{"compound": "cubic Nb₂MoIr", "space_group": "Fm3̄m", "method": "PET-OMat-S (machine-learned potential)", "volume [Å3/atom]": 16.6}
{"compound": "VTi2Si3C6", "space_group": "P3m1", "method": "WC", "volume [Å3/atom]": 11.4}
{"compound": "monoclinic Ca₄Mg₂As₂BiSb", "space_group": "Cm", "system": "+0.5% [001] uniaxial strain", "method": "r2SCAN meta-GGA", "volume [Å3/atom]": 28.5}
{"compound": "monoclinic Ba₃MoSe₆", "space_group": "C2/m", "method": "PET-MAD-S 1.6 (machine-learned potential)", "remark": "doubtful: it relaxed to a cell whose proportions differ from the given one's by over 8%", "volume [Å3/atom]": 31.7}
{"compound": "trigonal In₂B₄N₅P", "space_group": "P3m1", "method": "rev-vdW-DF2", "volume [Å3/atom]": 12.7}
{"compound": "orthorhombic Mg₂AlSbN₄", "space_group": "Pmn2₁", "method": "DFT (PBEsol)", "volume [Å3/atom]": 12.6}
{"compound": "orthorhombic TaNiB", "space_group": "Cmcm", "method": "r2SCAN meta-GGA", "volume [Å3/atom]": 11.0}
{"compound": "Ge3Si2C", "space_group": "P3m1", "method": "GFN1-xTB (tight binding)", "volume [Å3/atom]": 19.3}
{"compound": "triclinic C₅H₉F₄Hg₂NO₂", "space_group": "P1", "method": "rVV10", "volume [Å3/atom]": 10.5}
{"compound": "tetragonal V₃W₂Al", "space_group": "P4/mmm", "method": "HSE06 hybrid DFT", "volume [Å3/atom]": 14.3}
{"compound": "hexagonal TiVInC", "space_group": "P6₃mc", "method": "SevenNet-0 (machine-learned potential)", "volume [Å3/atom]": 14.1}
{"compound": "Ba2PbZr3O9", "space_group": "C2", "system": "+3.6% biaxial strain in the (100) plane", "method": "DFT (PBEsol)", "volume [Å3/atom]": 15.3}
{"compound": "tetragonal LiHgPS₄", "space_group": "I4̄", "method": "DFT (PBEsol)", "volume [Å3/atom]": 23.2}
{"compound": "HfSb", "space_group": "P63/mmc", "method": "OFR2", "volume [Å3/atom]": 23.7}
{"compound": "orthorhombic BiGa₂AlN₄", "space_group": "Fmm2", "method": "DFT (PBEsol)", "remark": "doubtful: it relaxed to a cell whose proportions differ from the given one's by over 8%", "volume [Å3/atom]": 13.0}
{"compound": "cubic Mn₂CuCd", "space_group": "F4̄3m", "method": "r2SCAN meta-GGA", "volume [Å3/atom]": 15.4}
{"compound": "hexagonal Ba₄Rh₂AuZn", "space_group": "P6̄m2", "method": "DFT (PBEsol)", "volume [Å3/atom]": 36.2}
{"compound": "monoclinic Ti₂PtS₆", "space_group": "C2/m", "system": "6 GPa", "method": "r²SCAN+D3(BJ)", "volume [Å3/atom]": 17.5}
{"compound": "triclinic In₂GaBNP₃", "space_group": "P1", "system": "biaxially strained by +2% in the (010) plane", "method": "SevenNet-0+D3(BJ) (machine-learned potential)", "volume [Å3/atom]": 17.7}
{"compound": "delta-Sb₂Te", "system": "-3% [112̄0] uniaxial strain", "method": "rVV10", "volume [Å3/atom]": 33.6}
{"compound": "monoclinic PtZn₂Ag₂", "space_group": "Cm", "method": "r2SCAN meta-GGA", "volume [Å3/atom]": 15.3}
{"compound": "rhombohedral YOF", "experiment": "volume = 13.10 Å³/atom (diffraction)", "method": "r²SCAN+D3(BJ)", "volume [Å3/atom]": 13.0}
{"compound": "orthorhombic La₂Rh₂PdGa₃", "space_group": "Amm2", "method": "DFT (PBEsol)", "volume [Å3/atom]": 20.1}
{"compound": "trigonal Ga₂Al₄P₅As", "space_group": "P3m1", "system": "biaxially strained by -1.5% in the (0001) plane", "method": "PET-OMAD-S (machine-learned potential)", "volume [Å3/atom]": 20.3}
{"compound": "orthorhombic NiFe₈Pt", "space_group": "Cmmm", "method": "PET-OMat-S (machine-learned potential)", "volume [Å3/atom]": 12.0}
{"compound": "C14 ZrMn₂", "space_group": "P6₃/mmc", "system": "spin polarisation off", "method": "DFT (PBEsol)", "volume [Å3/atom]": 13.7}
{"compound": "hexagonal VCu₃", "space_group": "P6₃/mmc", "method": "HISS", "remark": "not the ground state", "volume [Å3/atom]": 13.4}
{"compound": "trigonal ErAlSi₂", "space_group": "P3̄m1", "method": "DFT (PBEsol)", "volume [Å3/atom]": 19.0}
{"compound": "cubic CeNi₂In", "space_group": "Fm3̄m", "method": "AM05", "volume [Å3/atom]": 17.1}
{"compound": "rhombohedral Ga₃In₄As₄Sb₃", "space_group": "R3m", "method": "PET-OMat-S+D3(BJ) (machine-learned potential)", "volume [Å3/atom]": 28.7}
{"compound": "cubic Ba₂AlBiO₆", "space_group": "Fm3̄m", "method": "r2SCAN meta-GGA", "volume [Å3/atom]": 13.4}
{"compound": "orthorhombic Ga₆AsSb₅", "space_group": "C222", "method": "PET-MAD-S 1.6 (machine-learned potential)", "volume [Å3/atom]": 27.8}